Computed values

| crystal | space group | case | observed | functional | result |
|---|---|---|---|---|---|
| SnSi3O8 | Cmmm | - | - | PBE0@PBE | calculated maximum bandgap in the neighbourhood of the Fermi energy 6.126 eV; calculated energy of the lowest unoccupied state relative to the highest occupied state 6.126 eV |
| KRbAl2Ge2O8 | P3 | H dopant on an O site (site 3 of 4), 12.5% H doping | - | HSE06 hybrid DFT | calculated maximum bandgap in the neighbourhood of the Fermi energy 2.478 eV; calculated energy of the lowest unoccupied state relative to the highest occupied state 1.296 eV; total spin moment m_s of the cell 1 Bohr magnetons; largest local magnetic moment (spin contribution) 0.305 Bohr magnetons |
| Li2TaNbO6 | R3 | - | - | PBE0@PBE | calculated maximum bandgap in the neighbourhood of the Fermi energy 6.160 eV; calculated energy of the lowest unoccupied state relative to the highest occupied state 6.160 eV |
| HgZn5S3Se3 | P3m1 | Mg dopant on a Zn site (site 1 of 5), 1 out of 15 | - | HSE06@PBE | calculated maximum bandgap in the neighbourhood of the Fermi energy 1.883 eV; calculated energy of the lowest unoccupied state relative to the highest occupied state 1.883 eV |
| AsSbSTe2 | - | sheet, at an in-plane biaxial strain of +1.5% | - | HSE06@PBE | calculated maximum bandgap in the neighbourhood of the Fermi energy 1.384 eV; calculated energy of the lowest unoccupied state relative to the highest occupied state 1.384 eV |
| Ge7Si3 | R3m | - | - | DFT (PBEsol) | calculated maximum bandgap in the neighbourhood of the Fermi energy 0.403 eV; calculated energy of the lowest unoccupied state relative to the highest occupied state 0.403 eV |
| Sb4Se3Te3 | P1 | neutral Sb vacancy (site 3 of 4), 30-atom cell | undoped Sb2Se1.5Te1.5 (alloy): optical gap = 0.09 eV (optical properties) | rSCAN | calculated maximum bandgap in the neighbourhood of the Fermi energy 0.285 eV; calculated energy of the lowest unoccupied state relative to the highest occupied state 0.000 eV |
| NaBiS2 | R-3m | Se substituting for S, 1 in 14 | NaBiS2 (alloy, Fm-3m): band gap = 1.4 eV (nanostructure, optical absorption) | B3LYP | calculated maximum bandgap in the neighbourhood of the Fermi energy 2.562 eV; calculated energy of the lowest unoccupied state relative to the highest occupied state 2.562 eV |